Computed values

- Tl2CeP2S7 (P21/c): HSEsol volume 25.4 Å³ per atom; vs lab value: volume 25.06 Å³/atom (175 K, diffraction)
- Cr2GaC (chromium gallium carbide) (P63/mmc): RPBE volume 11.5 Å³ per atom